Q: What does DFT-PBEsol give for Ge1 Pd2 Si1 (100) (P21) (14.8 Å thick film)?
A: The density of states N(E) averaged over approximately E_F ± 0.2 eV is 0.374 states/eV per atom.

Task: estimate the BLYP result for Si6 Ta1 V1 W1 (110) (I4mm) (6.8 Å thick film).
Answer: density of states N(E) averaged over approximately E_F ± 0.2 eV 0.817 states/eV per atom

Task: estimate the DFT-PBE result for LiFeAs (P4/nmm).
Answer: density of states N(E) averaged over approximately E_F ± 0.2 eV 0.588 states/eV per atom, spin polarization near the Fermi level -47.65 % and maximum local spin moment 0.382 μ_B

Task: estimate the DFT-PBEsol result for Hf1 N3 Zr2 (001) (Immm) (4.8 Å thick film).
Answer: density of states N(E) averaged over approximately E_F ± 0.2 eV 0.635 states/eV per atom

Q: What does DFT-r2SCAN give for the (0001) surface of hcp Co (P63/mmc) (14.1 Å film)?
A: The density of states N(E) averaged over approximately E_F ± 0.2 eV is 0.721 states/eV per atom, the spin polarization near the Fermi level is -64.91 % and the maximum local spin moment is 1.983 μ_B.

Task: estimate the DFT-PBE result for Cd1 Co1 Te2 (R3m) (remark: not the ground state).
Answer: density of states N(E) averaged over approximately E_F ± 0.2 eV 0.704 states/eV per atom, Fermi velocity averaged over the Fermi surface 3.173 10⁵ m/s, spin polarization near the Fermi level -18.19 % and maximum local spin moment 1.518 μ_B

Q: What does DFT-PBEsol give for the (11-20) surface of GeSiCSn (R3m) (9.3 Å film)?
A: The density of states N(E) averaged over approximately E_F ± 0.2 eV is 0.266 states/eV per atom.

Q: What does DFT-r2SCAN give for a (111) slab of Co3 Ti1 (slab thickness of about 8 Å) (remark: doubtful)?
A: The density of states N(E) averaged over approximately E_F ± 0.2 eV is 0.825 states/eV per atom, the spin polarization near the Fermi level is -73.70 % and the maximum local spin moment is 1.550 μ_B.

Q: What does DFT-r2SCAN give for As2 Cu1 Sn1 (I-42d)?
A: The density of states N(E) averaged over approximately E_F ± 0.2 eV is 0.539 states/eV per atom.

Q: What does WC give for a (0001) slab of lanthanum metal (La) (slab thickness of about 9 Å)?
A: The density of states N(E) averaged over approximately E_F ± 0.2 eV is 1.834 states/eV per atom.

Q: What does DFT-PBE give for C2 Ti1 V1 (110) (P4/mmm) (8.4 Å thick film)?
A: The density of states N(E) averaged over approximately E_F ± 0.2 eV is 0.328 states/eV per atom.

Task: estimate the AM05 result for the (110) facet of titanium monoaluminide (TiAl) (Pmmm) (9.5 Å thick film).
Answer: density of states N(E) averaged over approximately E_F ± 0.2 eV 1.135 states/eV per atom

Q: What does DFT-PBEsol give for Mo1 Ru1 (11-20) (P-6m2) (8.2 Å thick film)?
A: The density of states N(E) averaged over approximately E_F ± 0.2 eV is 0.968 states/eV per atom.

Q: What does optB88-vdW give for a (001) film of NiSi (about 11 Å thick, with Pt for the outermost Ni)?
A: The density of states N(E) averaged over approximately E_F ± 0.2 eV is 0.353 states/eV per atom.

Q: What does DFT-PBEsol give for zinc blende TlBi?
A: The density of states N(E) averaged over approximately E_F ± 0.2 eV is 0.242 states/eV per atom and the Fermi velocity averaged over the Fermi surface is 7.329 10⁵ m/s.

Task: estimate the DFT-PBEsol result for the (11-20) facet of nickel trialuminide (NiAl3) (R-3m) (5.7 Å thick film).
Answer: density of states N(E) averaged over approximately E_F ± 0.2 eV 0.534 states/eV per atom

Task: estimate the DFT-r2SCAN result for AgAl3 (R-3m).
Answer: density of states N(E) averaged over approximately E_F ± 0.2 eV 0.335 states/eV per atom

Task: estimate the PW91 result for C3 Nb1 Ta2 (I4/mmm).
Answer: density of states N(E) averaged over approximately E_F ± 0.2 eV 0.279 states/eV per atom

Q: What does DFT-PBE give for Ge3 Si1 Ti2 (C2)?
A: The density of states N(E) averaged over approximately E_F ± 0.2 eV is 0.360 states/eV per atom.

Q: What does DFT (LDA) give for delta1-molybdenum mononitride (11-20) (10.0 Å thick film)?
A: The density of states N(E) averaged over approximately E_F ± 0.2 eV is 0.561 states/eV per atom.

Task: estimate the DFT-PBEsol result for Re1 Ru1 (10-10) (R-3m) (4.7 Å thick film).
Answer: density of states N(E) averaged over approximately E_F ± 0.2 eV 0.871 states/eV per atom

Task: estimate the WC result for the (001) surface of bcc Fe (Im-3m) (7.0 Å film).
Answer: density of states N(E) averaged over approximately E_F ± 0.2 eV 1.240 states/eV per atom, spin polarization near the Fermi level -23.02 % and maximum local spin moment 2.880 μ_B

Task: estimate the DFT-PBEsol result for a (001) film of MgFe2O3 (about 13 Å thick, with Co for the outermost Fe).
Answer: density of states N(E) averaged over approximately E_F ± 0.2 eV 0.733 states/eV per atom, spin polarization near the Fermi level -84.70 % and maximum local spin moment 3.599 μ_B

Q: What does DFT-PBE give for O4 Ru1 Ti1 (Cmmm)?
A: The density of states N(E) averaged over approximately E_F ± 0.2 eV is 0.553 states/eV per atom, the spin polarization near the Fermi level is -38.68 % and the maximum local spin moment is 0.769 μ_B.

Experiment gives Ca1 Mn1 Si1 (P4/nmm) an ordered moment of 3.27 μB (powder, for Mn, neutron diffraction).
Task: estimate the r2SCAN+rVV10 result for Ca1 Mn1 Si1 (P4/nmm).
Answer: density of states N(E) averaged over approximately E_F ± 0.2 eV 0.648 states/eV per atom, spin polarization near the Fermi level -47.00 % and maximum local spin moment 2.493 μ_B

Q: What does DFT-r2SCAN give for the (0001) surface of Fe3Ni2 (R-3m) (4.0 Å film)?
A: The density of states N(E) averaged over approximately E_F ± 0.2 eV is 0.918 states/eV per atom, the spin polarization near the Fermi level is -76.97 % and the maximum local spin moment is 2.926 μ_B.

Task: estimate the DFT-PBEsol result for Ge3 Sn4 (001) (C2/m) (18.5 Å thick film).
Answer: density of states N(E) averaged over approximately E_F ± 0.2 eV 0.480 states/eV per atom

Q: What does DFT-PBE give for Fe1 Ni2 Ti2 Zr1 (010) (P21/m) (6.2 Å thick film) (remark: doubtful)?
A: The density of states N(E) averaged over approximately E_F ± 0.2 eV is 0.835 states/eV per atom.

Q: What does DFT-r2SCAN give for Co2 Fe1 (11-20) (P-6m2) (6.1 Å thick film)?
A: The density of states N(E) averaged over approximately E_F ± 0.2 eV is 0.744 states/eV per atom, the spin polarization near the Fermi level is -65.77 % and the maximum local spin moment is 3.067 μ_B.

Task: estimate the DFT-PBE result for a (100) slab of palladium monosilicide (PdSi) (slab thickness of about 11 Å).
Answer: density of states N(E) averaged over approximately E_F ± 0.2 eV 0.409 states/eV per atom

Task: estimate the DFT-PBEsol result for Co1 Rh1 (C2/m).
Answer: density of states N(E) averaged over approximately E_F ± 0.2 eV 1.327 states/eV per atom, Fermi velocity averaged over the Fermi surface 2.741 10⁵ m/s, spin polarization near the Fermi level 2.42 % and maximum local spin moment 1.763 μ_B

Task: estimate the RPBE result for the (110) surface of RuCoSi2 (P4/mmm) (6.1 Å film).
Answer: density of states N(E) averaged over approximately E_F ± 0.2 eV 0.396 states/eV per atom